Simulation summary

[r2SCAN] LiMgF₃ (lithium magnesium fluoride) in P1̄: enthalpy of formation = -3.54 eV per atom
[HSE06] SnP₂S₆ in R3: theoretical minimum direct energy gap = 2.40 eV
[r2SCAN] La₂PtO₂ (lanthanum platinum oxide) in P3̄m1: bulk modulus B_0 = 101 GPa
[optB86b-vdW] TaI₂Cl₂ in Immm: net spin moment = 0.00 Bohr magnetons per atom
[HSE06] orthorhombic MgSiN2 in Pna21: theoretical minimum direct energy gap = 6.03 eV; vs measured: MgSiN2 (Pna21): smallest direct gap 6.35 eV (film, optical transmittance)
[r2SCAN] C15 CeOs₂: net spin moment = 0.00 Bohr magnetons per atom
[r2SCAN, for the best-conducting or the mean polarisation] YIrP (yttrium iridium phosphide) in I4₁md: lowest plasmon energy ħω_p (highest-conductivity or averaged polarization) = 18.46 eV
[r2SCAN+rVV10] LiVRhGa in F-43m: atomic volume = 12.9 Å³ per atom